| Compound | Space group | lab value | Theory | Result |
|---|---|---|---|---|
| Cu2MgSiSe4 | Pmn21 | density 4.676 g/cm³ (orthorhombic, single crystal, calculated from X-ray cell) | HSE | calculated least direct gap 2.11 eV; calculated band gap with spin-orbit coupling 2.08 eV; density 4.61 g/cm³; energy above competing phases -16 meV/atom |
| rhombohedral ZnAlAsTe | R3m | - | HSE06+D3 | calculated least direct gap 2.09 eV; density 4.98 g/cm³ |
| Sn3GeO8 | Immm | - | HSE | calculated least direct gap 2.97 eV; calculated band gap with spin-orbit coupling 2.97 eV; density 6.80 g/cm³; energy above competing phases 35 meV/atom |
| SnSO4 | Pnma | - | HSE | calculated least direct gap 5.42 eV |
| monoclinic Li4HgGe2O7 | Cc | - | HSE | calculated least direct gap 3.76 eV |
| Ba4HfO6 | R-3c | - | HSE | calculated least direct gap 4.51 eV |
| tetragonal BaHgTe2 | I4/mcm | - | HSE | calculated least direct gap 2.00 eV; calculated band gap with spin-orbit coupling 1.72 eV |
| tetragonal La4Ta2O11 | P4_2/n | - | HSE | calculated least direct gap 5.37 eV; calculated band gap with spin-orbit coupling 5.36 eV |
| tetragonal ordered Sn0.25Ge0.75 | I-42d | - | HSE | calculated least direct gap 0.22 eV; density 5.44 g/cm³ |
| orthorhombic BaNb2O4 | Pbcn | - | HSE | calculated least direct gap 1.44 eV |
| triclinic (As4S5)(S8)3 | P1 | - | HSE | calculated least direct gap 3.13 eV |
| ilmenite AgSbO3 | R-3 | AgSbO3 (Fd-3m): band gap 2.3 eV (powder, spectroscopic ellipsometry) | HSE | calculated least direct gap 1.83 eV |
| orthorhombic ZnBe2S3 | Fdd2 | - | HSE | calculated least direct gap 4.09 eV; density 3.11 g/cm³; energy above competing phases 25 meV/atom |
| trigonal KBa2Nb2MoO9 | P-3m1 | - | r²SCANh | calculated least direct gap 1.43 eV; calculated band gap with spin-orbit coupling 1.09 eV; density 6.13 g/cm³; energy above competing phases -21 meV/atom |
| alpha-Bi2O3 | P2_1/c | band gap 2.8 eV (approximate); Bi2O3 (β, tetragonal, P-421c): band gap 2.58 eV | HSE | calculated least direct gap 3.59 eV; calculated band gap with spin-orbit coupling 3.08 eV |
| monoclinic InAl2Sb3 | Cc | - | r²SCAN+rVV10 | calculated least direct gap 1.33 eV |
| rhombohedral Na2Ge(OH)6 | R-3 | - | HSE | calculated least direct gap 6.27 eV |
| zinc-blende GeC | F-43m | - | HSE | calculated least direct gap 4.49 eV; calculated band gap with spin-orbit coupling 2.37 eV |
| trigonal LiReO4 | P3_121 | - | HSE | calculated least direct gap 6.00 eV |
| scheelite-type BaWO4 | - | density 6.35 g/cm³ (tetragonal) | r²SCANh | calculated least direct gap 6.22 eV; calculated band gap with spin-orbit coupling 6.12 eV; density 6.36 g/cm³; energy above competing phases -92 meV/atom |
| orthorhombic Ba2CdAs2 | Ibam | - | HSE | calculated least direct gap 1.44 eV |
| tetragonal CaSb2O4 | P4_2/mbc | - | HSE | calculated least direct gap 3.61 eV; calculated band gap with spin-orbit coupling 3.58 eV |
| monoclinic Na2ZnGeO4 | Pc | - | HSE | calculated least direct gap 4.61 eV; calculated band gap with spin-orbit coupling 4.54 eV |
| tetragonal ordered InSb0.5P0.5 | I-42d | - | HSE | calculated least direct gap 0.76 eV; calculated band gap with spin-orbit coupling 0.64 eV |